Calculated properties

1. ZnPb4SSe4 (space group Imm2): HSE06 hybrid DFT computed bandgap energy 0.66 eV
2. Ag3FrS2 (space group C2/m): DFT (PBEsol) volume 31.0 Å3/atom
3. AuCuMg4 (space group I422): DFT (PBEsol) volume 18.7 Å3/atom
4. Hg4Mg2S5Se (space group Cm): HSE06 hybrid DFT Γ-point frequency of the computational cell's topmost phonon branch 341.6 cm^-1, energy relative to the composition-weighted average of MgHg2S3 and MgHg2Se3 in their Cmc21 forms 7.787 meV atom⁻¹
5. H2PtZr2 (space group I4/mmm): DFT (PBEsol) (remark: without LO-TO splitting) top zone-centre optical mode 1149 cm^-1
6. zinc(II) sulfide (space group I4/m): r2SCAN+D3(BJ)-ATM (remark: doubtful: it includes the strain energy of another functional's geometry) ΔHf -0.87 eV atom⁻¹; vs lab value: ZnS (phase not stated): formation enthalpy -203.48 kJ/mol (298 K)
7. D022 Pd3V (space group I4/mmm), (001) biaxial strain, ε = +1%: MACE-MPA-0 (machine-learned potential) volume 14.9 Å3/atom; vs lab value: unstrained Pd3V (I4/mmm): volume 14.34 Å³/atom (diffraction)
8. CdZnSnSe4 (space group I-4): HSE06 hybrid DFT computed smallest valence-to-conduction band gap at the same k-point 1.820 eV
9. C2SiTi2V (space group P-6m2): PET-MAD-S 1.6 (machine-learned potential) lowest optical-branch frequency at the BZ center (negative for an imaginary mode) 97.61 cm^-1
10. NiAuSn2 (space group P-3m1): DFT-LDA ΔHf -0.31 eV atom⁻¹
11. Mo (space group Im-3m), -1.5% uniaxial strain along [001]: DFT (PBEsol) bulk resistivity at room temperature 5.2 uOhm cm; vs lab value: unstrained Mo (Im-3m): resistivity 5.17 μΩ cm (273 K)
12. Ir2Nb (space group Cmcm): MACE-MPA-0 (machine-learned potential) bulk modulus K 294 GPa
13. LaPdSn (space group P-62m), [11-20] axis strained uniaxially by +4.5%: HSE06 hybrid DFT lowest optical-branch frequency at the BZ center (negative for an imaginary mode) 68.09 cm^-1
14. hcp Rh (space group P63/mmc), at 12 GPa: r2SCAN meta-GGA bulk resistivity × MFP, c direction 2.622 10⁻¹⁶ Ω m²
15. AuAlSe2 (space group C2/c): r2SCAN meta-GGA hole conductivity effective mass (directional harmonic mean) 0.476 m_0, Γ-point frequency of the computational cell's topmost phonon branch 368.7 cm^-1
16. Sc3CoAl3Sn2 (space group P-62m): r2SCAN+rVV10 ΔHf -0.62 eV atom⁻¹
17. AlCNSi (space group P3m1): r2SCAN meta-GGA static dielectric constant κ 9.4
18. La2AgCuSi2 (space group P-6m2): r2SCAN+D4 DOS near EF (about ±0.2 eV) 0.356 states/eV per atom
19. IrRu7 (space group Fm-3m): DFT (PBEsol) DOS near EF (about ±0.2 eV) 0.966 states/eV per atom, VRH shear modulus G 221.1 GPa, polycrystalline Young's modulus (Hill) 547.8 GPa, elastic tensor component C11 554.1 GPa, elastic tensor component C12 247.5 GPa, elastic tensor component C44 282.6 GPa
20. La4O (space group Pm-3m): MACE-MPA-0 (machine-learned potential) volume 28.3 Å3/atom
21. BaO3Sr3 (space group R3m): TM hole conductivity effective mass (directional harmonic mean) 1.247 m_0
22. BrCl4Cs2IS (space group I4mm): HSE06 hybrid DFT lattice parameter a 7.811 Å, unit-cell edge length c 10.24 Å, density ρ 3.438 g/cc, average nearest-neighbor distance ⟨dNN⟩ 2.704 Å
23. AuGa2InLa (space group Imm2): r2SCAN meta-GGA ΔHf -0.68 eV atom⁻¹
24. Br2CsFSn (space group P21/m): r2SCANh+SOC computed bandgap energy 3.67 eV
25. BrI2Mg3P (space group Pm): r2SCAN meta-GGA volume 33.1 Å3/atom
26. Se4TeZn5 (space group R3m): DFT-LDA volume 22.9 Å3/atom
27. Bi2CaO6Sr (space group R3): r2SCAN meta-GGA hole conductivity effective mass (directional harmonic mean) 2.506 m_0, Γ-point frequency of the computational cell's topmost phonon branch 611.8 cm^-1, energy relative to the composition-weighted average of CaBiO3 and SrBiO3 in their R3 forms -20.57 meV atom⁻¹
28. BaMgCu2P2 (space group P-3m1), -0.5% biaxial strain in the (11-20) plane: HSE12s volume 18.8 Å3/atom
29. AlGa4InSb6 (space group P3m1): r2SCAN meta-GGA volume 30.0 Å3/atom
30. Pt2Mo-type Ni2V, (010) biaxial strain, ε = -0.8%: HSE12s volume 10.8 Å3/atom; vs lab value: unstrained Ni2V (Immm): volume 11.57 Å³/atom (diffraction)
31. RhRuZr4 (space group P4/mmm): r2SCAN meta-GGA ΔHf -0.53 eV atom⁻¹
32. InAlS3 (space group Cmc21): r2SCAN+D3(BJ) (remark: doubtful) hole conductivity effective mass (directional harmonic mean) 0.914 m_0